DFT results

- spinel N4Si3: HSE06@PBE theoretical smallest direct gap 4.775 eV; vs lab value: band gap = 4.85 eV (powder, soft X-ray emission and absorption)